[HSE06+D3(BJ)] SbAs3O2S4 (Cm): average volume per atom = 18.7 Å³/atom
[DFT-HSE06] Al3BN4 (R3m): average volume per atom = 9.3 Å³/atom
[r2SCAN+SOC] CaLa2Ir (R3m): average volume per atom = 38.0 Å³/atom
[PET-OMAD-S (machine-learned potential)] Ga6N2SbAs3 (P1): average volume per atom = 19.0 Å³/atom
[N12] LiScSn2O6 (R3), -1.2% uniaxial strain along [0001]: average volume per atom = 11.3 Å³/atom
[optB86b-vdW] HfTa4NbC6 (P3m1): average volume per atom = 11.3 Å³/atom
[DFT-PBEsol] Ni2AgIn3 (Cmmm): average volume per atom = 18.4 Å³/atom
[PET-MAD-S 1.6 (machine-learned potential)] Nb2GaC (R-3m): average volume per atom = 14.5 Å³/atom
[r2SCAN+D4] skippenite (Bi2Se2Te) (R-3m): average volume per atom = 31.1 Å³/atom; vs experiment: volume 29.43 Å³/atom (diffraction)
[PET-OMAD-S (machine-learned potential)] Si2CSn (Fmm2), +3% biaxial strain in the (010) plane: average volume per atom = 19.2 Å³/atom
[optPBE-vdW] KSe (P6_3/mmc): average volume per atom = 34.6 Å³/atom
[vdW-DF] Sn2OH2 (C2/m): average volume per atom = 20.7 Å³/atom
[DFT-PBEsol] Zr2CoIr3In2 (C222), biaxial ε_∥ = +3%, (010) plane: average volume per atom = 16.6 Å³/atom
[DFT-r2SCAN] Y5C (C2/m): average volume per atom = 28.3 Å³/atom
[DFT-r2SCAN] Ga2Al3N5 (R3m), biaxial ε_∥ = -2.4%, (0001) plane: average volume per atom = 10.4 Å³/atom
[HISS] Ta2NbGe6 (C222): average volume per atom = 15.7 Å³/atom
[BEEF-vdW] Pb2Fe2OS2F2 (I4/mmm), -1% biaxial strain in the (001) plane: average volume per atom = 17.0 Å³/atom
[PET-OMat-S (machine-learned potential)] kesterite Cu2ZnGeSe4: average volume per atom = 22.5 Å³/atom; vs experiment: Cu2ZnGeSe4 (I-42m): volume 21.73 Å³/atom (diffraction)
[GFN1-xTB (tight binding)] In2GaAl2P5 (I-4m2): average volume per atom = 23.4 Å³/atom
[MACE-MPA-0 (machine-learned potential)] Zn4SSeTe2 (I-42m): average volume per atom = 25.8 Å³/atom
[SG4] SrSi2-type BaSi2, biaxial ε_∥ = +1%, (111) plane: average volume per atom = 24.8 Å³/atom; vs experiment: unstrained BaSi2 (P-3m1): volume 25.20 Å³/atom (diffraction)
[HISS] V6RuCo (Pm-3): average volume per atom = 12.5 Å³/atom
[AM05] La3FeBi (R3m), +2% biaxial strain in the (0001) plane: average volume per atom = 29.1 Å³/atom
[DFT-r2SCAN] LaInSe2 (R-3m): average volume per atom = 31.9 Å³/atom